In the lab, unstrained CdCl2 (R-3m) shows a band gap of 6.4 eV (single crystal, near-normal-incidence reflectance). We ran HSE06@PBE on rhombohedral cadmium chloride (space group R3̄m) (ε_biax = +4.5% in the (0001) plane, all other strains zero) and found that its calculated minimum direct band gap is 4.518 eV.
We ran rev-vdW-DF2 on tetragonal Hg₂ClI (space group I4mm) (ε_[110] = +3%, uniaxial) and found that its calculated minimum direct band gap is 2.300 eV.